Computed values

ordered Y2Hf1.5Zr0.5O7 (space group R-3m) was studied in PW91 (remark: doubtful), where its m_h* (harmonic average over directions) equals 0.783 m₀.
A neutral Sb vacancy in NiFeSb (space group R3m) (24-atom cell, from the pure elements) was studied in BLYP (remark: doubtful: it includes the strain energy of another functional's geometry), where its formation energy E_f equals 2.17 eV.
Within DFT-PBE, HgCdSeTe (space group Pmm2) is found to have a theoretical electronic band gap of 0.00 eV.
Within DFT-PBE, Cu3TaSeS3 (space group R3m) is found to have a m_e* of 1.24 m₀.
Si3GeSn2 (space group Imm2) was studied in DFT (r2SCAN) (remark: doubtful: it includes the strain energy of another functional's geometry), where its formation energy per atom equals 0.14 eV per atom.
A (1 0 0)-oriented surface of SiGeN2O (space group P21) (film thickness 14.3 Å) was studied in DFT (LDA), where its surface energy per unit area equals 1.92 J/m2.
A (0 1 0)-oriented surface of Si4CGe3 (space group Cm) (film thickness 5.5 Å) was studied in DFT (LDA), where its density of electronic states g(E) within roughly 0.2 eV on either side of the Fermi level equals 0.309 states/eV per atom.
Within hybrid DFT (HSE06), a (11-20) slab of ordered Sc0.5In0.5N (approximately 7 Å thick, with Y on the outermost Sc sites) is found to have a CBM depth below vacuum of 2.64 eV.
Within hybrid DFT (HSE06), a neutral Al vacancy (3-fold site) in ScAl3C3 (space group P63/mmc) (42-atom cell) (remark: doubtful: the moment doesn't fit the electron count, so bands are partly filled on this k-mesh) is found to have a theoretical HOMO-LUMO gap of 0.000 eV, a total spin magnetic moment of the cell of 2.772 μB and a maximum atom-resolved spin moment of 0.334 μB.
The (100) surface of NaCuO2 (space group C2/m) (8.6 Å film) was studied in PBE+U, where its CBM depth below vacuum equals 5.06 eV.
A (1 1 1)-oriented surface of cubic silver(I) oxide (film thickness 5.4 Å) was studied in DFT-PBEsol, where its mean nearest-neighbour distance equals 2.046 Å, its height difference between the highest and lowest nuclei in the film equals 4.180 Å and its min. internuclear distance equals 2.018 Å.
A (11-20)-oriented surface of Al2NP (space group P3m1) (film thickness 12.2 Å) was studied in PW91, where its IP equals 4.81 eV.
Within PBE+D3(BJ), a two-dimensional structure of 2H-lanthanum dibromide (2-layer-thick film) is found to have a density of electronic states g(E) within roughly 0.2 eV on either side of the Fermi level of 1.472 states/eV per atom.
Neutral V_Cu in IrCoCuAl3 (space group P4mm) (supercell of 24 atoms) was studied in DFT (LDA) (remark: doubtful), where its total spin magnetic moment of the cell equals 0.010 μB.
O1-lithium titanium disulfide was studied in DFT-PBEsol, where its volume per atom equals 15.4 Å³ per atom. As measured, it has a volume of 16.03 Å³/atom (diffraction).
Ca3AsPO8 (space group R3m) was studied in DFT-PBEsol, where its formation energy per atom equals -2.65 eV per atom.
A sheet of Bi2Te2Se (space group R3m) (2 layers) was studied in PBE+D3(BJ) (remark: doubtful), where its IP equals 4.80 eV.
Within PW91, neutral V_Al (4-fold site) in ordered In0.5Ga0.5AlO3 (space group Cm) (30-atom supercell, referenced to the pure elements) (remark: doubtful: it includes the strain energy of another functional's geometry) is found to have a formation energy E_f of 12.13 eV.
Within DFT-PBE, a (1 1 1)-oriented surface of silicon-I (d_slab = 6.3 Å, hydrogen termination) is found to have an IP of 4.94 eV.
The (11-20) surface of Hg2AsI (space group R3m) (6.8 Å film) was studied in DFT (LDA), where its CBM depth below vacuum equals 4.09 eV.
Within DFT-PBE, Cd substituting for Cu in NiCuAl (space group P3m1) (25% Cd) is found to have a density of electronic states g(E) within roughly 0.4 eV on either side of the Fermi level of 0.595 states/eV per atom.
A (1 0 0)-oriented surface of SrBiO2Cl (space group Cmcm) (film thickness 11.4 Å) was studied in PBE0, where its CBM depth below vacuum equals 3.63 eV.
Within DFT (LDA), a (0 1 0)-oriented surface of W2Mo (space group Fmmm) (film thickness 4.5 Å) (remark: doubtful: it includes the strain energy of another functional's geometry) is found to have a surface energy per unit area of 3.52 J/m2.
A (1 0 0)-oriented surface of D0a TaNi3 (film thickness 8.5 Å) was studied in DFT-PBE, where its mean nearest-neighbour distance equals 2.509 Å, its height difference between the highest and lowest nuclei in the film equals 6.379 Å and its min. internuclear distance equals 2.459 Å.
Within DFT-PBEsol, ordered Na0.25Li0.75H (space group Pm-3m) is found to have a crystal density of 1.036 g/cm3, a mean nearest-neighbour distance of 2.124 Å, a unit cell dimension a of 4.248 Å, a mean bond length at the Li site for 6-fold coordination of 2.124 Å and a mean bond length at the Na site for 6-fold coordination of 2.124 Å.
Within EAM (force field), a (10-11)-oriented surface of AuAg2 (space group P-3m1) (film thickness 9.6 Å) is found to have a surface energy per unit area of 0.92 J/m2.
KYSO (space group P2/m) was studied in DFT-PBEsol (remark: doubtful: the cell and its end members may not have kept one structure), where its ΔE_mix vs. R-3m KYS2 and R-3m KYO2 equals 143.9 meV per atom.
Within DFT-PBEsol, a neutral Si vacancy (site 2 of 4) in CSi7 (space group P-4m2) (32-atom cell, C-rich) is found to have a formation energy E_f of 2.44 eV.
Within hybrid DFT (HSE06), ilmenite-type nickel(II) titanate (remark: not the ground state) is found to have a maximum atom-resolved spin moment of 1.689 μB. Experimentally, it has an ordered moment of 2.25 μB (powder, for Ni, neutron diffraction).
Within hybrid DFT (HSE06), ordered Si0.5Ge0.5O2 (space group P21) is found to have a theoretical direct gap E_g,dir of 6.047 eV.
Within rev-vdW-DF2, a two-dimensional structure of CdCl2-type nickel(II) iodide (4-layer-thick film) (remark: not the ground state) is found to have a net spin moment of 0.66 μ_B/atom.
Within DFT (LDA), a (1 1 0)-oriented surface of Sc2ZnPb (space group P4/mmm) (film thickness 7.4 Å) is found to have a theoretical electronic band gap of 0.00 eV.